Computed values

formula	symmetry	case	functional	remark	result	experiment
tetragonal Pd2BaP2	P4/mmm	-	DFT-LDA	-	average volume per atom 19.4 Å³ per atom	-
1T-SnSe2	P-3m1	-	optB88-vdW	-	average volume per atom 27.5 Å³ per atom	volume 25.74 Å³/atom (diffraction)
ScPbPBr2	P-6m2	at 1.5 GPa	DFT-LDA	-	lowest zone-center optical phonon frequency (negative if imaginary) -131.5 1/cm	-
monoclinic AlYInN3	Cm	-	PET-OMAD-S (machine-learned potential)	without LO-TO splitting	maximum zone-center phonon frequency (no LO-TO splitting) 718 1/cm	-
Co3PbC	Pm-3m	-	SevenNet-0 (machine-learned potential)	-	Hill shear modulus 35.47 GPa; VRH-averaged elastic modulus E 98.84 GPa; C11 210.6 GPa; C12 126.2 GPa; C44 31.60 GPa; ν (Hill average) 0.393	-
θ-Al2O3	-	uniaxial strain ∥ [001]: +1%	PET-OMAD-S (machine-learned potential)	-	energy relative to the unstrained structure 0.743 meV atom⁻¹; σ (uniaxial, tension positive) 2.559 GPa	-
SnCsCl2Br perovskite	P4/mmm	biaxially strained by +3% in the (001) plane	HSE06@PBE	-	theoretical lowest direct bandgap 1.451 eV	unstrained SnCsCl2Br (alloy, Pm-3m): band gap 2.42 eV (diffuse reflectance)
HfTi4N5	I4/m	-	rSCAN	-	near-Fermi-level density of states (DOS, window half-width ≈ 0.2 eV) 0.439 states/eV per atom	-
monoclinic SiO2	C2/c	uniaxial strain ∥ [001]: -0.8%	PW91	doubtful	hole conductivity effective mass (directional harmonic mean) 2.961 m₀	-
vacancy-ordered double perovskite PtK2I6	Fm-3m	-	GGA-PBEsol	-	theoretical band gap 0.16 eV	PtK2I6 (P4/mnc): band gap 1.36 eV (powder)
hexagonal WTiN2	P-6m2	biaxially strained by +2% in the (0001) plane	PBEsol+SOC	doubtful: the average over energy may be far from the value at the Fermi level itself, and can even change the other way	near-Fermi-level density of states (DOS, window half-width ≈ 0.2 eV) 0.503 states/eV per atom	-
SnGeSSe	-	2D form, uniaxial Δa/a0 = +2% at fixed transverse dimensions, with a the shortest lattice vector	GGA-PBEsol	-	mean nearest-neighbor separation 2.534 Å; vertical distance between the top and bottom atoms 8.060 Å; shortest Ge–neighbor distance in the first coordination shell 2.387 Å; first-shell Ge bond distance (max.) 2.661 Å	-